Calculated properties

Compound  Space group  Case  Functional  Cell volume per atom [A^3/atom]  expt.
CuGeO3  R3c  -  SevenNet-l3i5 (machine-learned potential)  9.9  CuGeO3 (Pmma): volume = 11.95 Å³/atom (diffraction)
A15 Ta  -  -  SCAN+rVV10  17.9  Ta (P-421m): volume = 18.41 Å³/atom (diffraction)
CeGaO3  R-3c  -  SevenNet-l3i5 (machine-learned potential)  12.0  -
InBi2Se4  R-3m  -  GFN1-xTB (tight binding)  25.1  -
YPd4Cu2Si  R-3m  -  DFT-r2SCAN  15.2  -
Ba2MnO3  P-3m1  pressure: 16 GPa  PET-OMat-S (machine-learned potential)  15.6  Ba2MnO3 (Cc) at ambient pressure: volume = 17.88 Å³/atom (diffraction)
Au2AlGaO4  R-3m  -  DFT-PBEsol  11.5  -
InCrO2  C2/m  -0.75% biaxial strain in the (010) plane  PET-OMat-S (machine-learned potential)  13.2  -
LaNiSb  P63/mmc  ε_biax = +3.6% in the (10-10) plane  PET-OMat-S (machine-learned potential)  24.7  -
PtFe6Ni7  P4/mmm  -  DFT-PBEsol  11.1  -
LiScSe2  P3m1  -  DFT-PBEsol  21.9  -
BaScRhO6  P-31c  -  DFT-r2SCAN  15.5  -